| formula | space group | system | measured | method | remark | result |
|---|---|---|---|---|---|---|
| rhombohedral MgIn | R-3m | - | - | r²SCAN | - | electronic DOS in a window of about ±0.2 eV centered on the Fermi energy 0.358 states/eV per atom; avg. Fermi velocity vF 12.53 10⁵ m/s |
| half-Heusler NiMnSb | F-43m | - | ordered moment 3.85 μB (for Mn, XMCD sum rules) | DFT-LDA | - | electronic DOS in a window of about ±0.2 eV centered on the Fermi energy 0.266 states/eV per atom; avg. Fermi velocity vF 7.583 10⁵ m/s; spin polarisation in the vicinity of the Fermi level 82.44 %; maximum site-projected spin moment 3.530 μB |
| hexagonal NbMo3N4 | P-6m2 | +2% (10-10) biaxial strain | - | GGA-PBEsol | - | electronic DOS in a window of about ±0.2 eV centered on the Fermi energy 0.357 states/eV per atom; energy difference ΔE with respect to the unstrained lattice 18.30 meV atom⁻¹; mean in-plane stress (negative in compression) 14.49 GPa |
| trigonal AlMoN2 | P-3m1 | lattice parameters set to VMoN2 values | - | revTPSS | - | electronic DOS in a window of about ±0.2 eV centered on the Fermi energy 0.280 states/eV per atom; avg. Fermi velocity vF 5.942 10⁵ m/s |
| hexagonal Pt2Ge | P6_3/mmc | at 6 GPa | - | GGA-PBEsol | - | electronic DOS in a window of about ±0.2 eV centered on the Fermi energy 0.598 states/eV per atom |
| tetragonal SrNbO3 | I4/mcm | at 2.5 GPa | - | GGA-PBEsol | - | electronic DOS in a window of about ±0.2 eV centered on the Fermi energy 0.243 states/eV per atom |
| beta′-AgZn | - | -2.25% (001) biaxial strain | - | r²SCAN | - | electronic DOS in a window of about ±0.2 eV centered on the Fermi energy 0.234 states/eV per atom; avg. Fermi velocity vF 15.31 10⁵ m/s; mean in-plane stress (negative in compression) -0.850 GPa |
| MoReTe4 | P-6m2 | - | - | r²SCAN | - | electronic DOS in a window of about ±0.2 eV centered on the Fermi energy 0.572 states/eV per atom |
| rocksalt ZrC | - | - | shear modulus 162 GPa (298 K), Young's modulus 400 GPa (B1), C11 472 GPa (single crystal, 298 K, carbon-deficient, ZrC0.89 to ZrC0.94), C12 98.7 GPa (single crystal, 298 K, carbon-deficient, ZrC0.89 to ZrC0.94) | GGA-PBE | - | electronic DOS in a window of about ±0.2 eV centered on the Fermi energy 0.153 states/eV per atom; avg. Fermi velocity vF 5.581 10⁵ m/s; Voigt–Reuss–Hill shear modulus 165.1 GPa; modulus of elasticity (Hill average) 397.9 GPa; C11 469.6 GPa; C12 102.5 GPa |
| orthorhombic TiB | Pnma | +0.8% (001) biaxial strain | - | GGA-PBEsol | - | electronic DOS in a window of about ±0.2 eV centered on the Fermi energy 0.501 states/eV per atom; energy difference ΔE with respect to the unstrained lattice 1.686 meV atom⁻¹; mean in-plane stress (negative in compression) 4.287 GPa |
| orthorhombic TiVGe2Si2 | F222 | [001]–[100] shear strain: +2.25% | - | GGA-PBEsol | - | electronic DOS in a window of about ±0.2 eV centered on the Fermi energy 0.355 states/eV per atom; energy difference ΔE with respect to the unstrained lattice 2.601 meV atom⁻¹; τ 2.606 GPa |
| tetragonal TiCoNiGa | P4mm | - | - | GGA-PBE | - | electronic DOS in a window of about ±0.2 eV centered on the Fermi energy 0.709 states/eV per atom; avg. Fermi velocity vF 2.631 10⁵ m/s; spin polarisation in the vicinity of the Fermi level 14.07 %; maximum site-projected spin moment 0.769 μB; Drude plasma energy ħω_p averaged over directions 3.539 eV; in-plane Drude plasma frequency 3.915 eV |
| CsCl-type InRh | - | - | - | PBEsol+SOC | - | electronic DOS in a window of about ±0.2 eV centered on the Fermi energy 0.593 states/eV per atom; avg. Fermi velocity vF 3.939 10⁵ m/s |
| orthorhombic AlIn3Sb2N2 | Cmm2 | at 3 GPa | - | GGA-PBEsol | - | electronic DOS in a window of about ±0.2 eV centered on the Fermi energy 0.255 states/eV per atom |
| orthorhombic NbNiSi4 | F222 | - | - | WC | - | electronic DOS in a window of about ±0.2 eV centered on the Fermi energy 0.708 states/eV per atom |
| Zr2SnC MAX phase | - | - | - | DFT-LDA | - | electronic DOS in a window of about ±0.2 eV centered on the Fermi energy 0.378 states/eV per atom |
| IrRuGeSi | Pmn21 | - | - | r²SCAN | - | electronic DOS in a window of about ±0.2 eV centered on the Fermi energy 0.255 states/eV per atom |
| cubic MnPb | P2_13 | - | - | GGA-PBE | not the ground state | electronic DOS in a window of about ±0.2 eV centered on the Fermi energy 0.952 states/eV per atom; spin polarisation in the vicinity of the Fermi level -45.31 %; maximum site-projected spin moment 3.648 μB |
| VPd5Br2 | - | sheet | - | GGA-PBE | - | electronic DOS in a window of about ±0.2 eV centered on the Fermi energy 0.755 states/eV per atom; spin polarisation in the vicinity of the Fermi level 68.21 %; maximum site-projected spin moment 1.224 μB |
| tetragonal Mo6PtNi | P4/mmm | - | - | rSCAN | - | electronic DOS in a window of about ±0.2 eV centered on the Fermi energy 0.766 states/eV per atom |
| orthorhombic MoW3 | Ama2 | - | - | r²SCAN | doubtful | electronic DOS in a window of about ±0.2 eV centered on the Fermi energy 0.374 states/eV per atom |
| trigonal VZrS2Se2 | P-3m1 | +3% biaxial strain in (0001), no Poisson relaxation | - | PBE+D3(BJ) | - | electronic DOS in a window of about ±0.2 eV centered on the Fermi energy 0.519 states/eV per atom; spin polarisation in the vicinity of the Fermi level 76.96 %; maximum site-projected spin moment 1.280 μB; energy difference ΔE with respect to the unstrained lattice 14.72 meV atom⁻¹; mean in-plane stress (negative in compression) 3.693 GPa |
| calcite-type FeBO3 | R-3c | spin-polarized, FM | FeBO3 (R-3c): ordered moment 4.7 μB (for Fe, 77 K) | GGA-PBEsol | - | electronic DOS in a window of about ±0.2 eV centered on the Fermi energy 0.393 states/eV per atom; spin polarisation in the vicinity of the Fermi level -23.78 %; maximum site-projected spin moment 3.848 μB |
| Ti2ZrMoSi4 | C2/m | - | - | GGA-PBE | - | electronic DOS in a window of about ±0.2 eV centered on the Fermi energy 0.564 states/eV per atom |
| Hf4ZrN5 | Immm | +1.5% biaxial strain in the (001) plane | - | MS2 | - | electronic DOS in a window of about ±0.2 eV centered on the Fermi energy 0.292 states/eV per atom |
| PtVSi | P63/mmc | -0.75% biaxial strain in the (0001) plane | - | GGA-PBEsol | - | electronic DOS in a window of about ±0.2 eV centered on the Fermi energy 0.917 states/eV per atom; spin polarisation in the vicinity of the Fermi level 9.62 %; maximum site-projected spin moment 0.346 μB; energy difference ΔE with respect to the unstrained lattice 2.331 meV atom⁻¹; mean in-plane stress (negative in compression) -3.590 GPa |
| trigonal WMoN2 | P3m1 | +1% (10-10) biaxial strain | - | revPBE | - | electronic DOS in a window of about ±0.2 eV centered on the Fermi energy 0.697 states/eV per atom; energy difference ΔE with respect to the unstrained lattice 3.290 meV atom⁻¹; mean in-plane stress (negative in compression) 4.400 GPa |
| orthorhombic SrCdSn2 | Amm2 | lattice parameters set to CaCdSn2 values | - | GGA-PBE | - | electronic DOS in a window of about ±0.2 eV centered on the Fermi energy 0.374 states/eV per atom; avg. Fermi velocity vF 6.797 10⁵ m/s |
| trigonal Ta3V3C2N | P3 | lattice parameters set to Ta3Nb3C2N values | - | GGA-PBEsol | - | electronic DOS in a window of about ±0.2 eV centered on the Fermi energy 0.510 states/eV per atom |
| face-centered cubic Ta | - | - | - | GGA-PBE | - | electronic DOS in a window of about ±0.2 eV centered on the Fermi energy 1.230 states/eV per atom; avg. Fermi velocity vF 5.502 10⁵ m/s; ΔE vs. BCC 237.6 meV atom⁻¹ |
| monoclinic RuNi2Cu2 | C2/m | -1.5% (100) biaxial strain | - | GGA-PBEsol | - | electronic DOS in a window of about ±0.2 eV centered on the Fermi energy 1.136 states/eV per atom; spin polarisation in the vicinity of the Fermi level -20.14 %; maximum site-projected spin moment 0.915 μB; energy difference ΔE with respect to the unstrained lattice 4.385 meV atom⁻¹; mean in-plane stress (negative in compression) -4.081 GPa |
| FeCuZn4 | P6/mmm | - | - | GGA-PBE | - | electronic DOS in a window of about ±0.2 eV centered on the Fermi energy 0.516 states/eV per atom; spin polarisation in the vicinity of the Fermi level -57.75 %; maximum site-projected spin moment 2.352 μB |